How well do first-principles methods describe YP3O9 (P21/m)?

Volume
- calculated, r²SCAN: 14.45 Å³/atom
- measured: 14.33 Å³/atom (diffraction)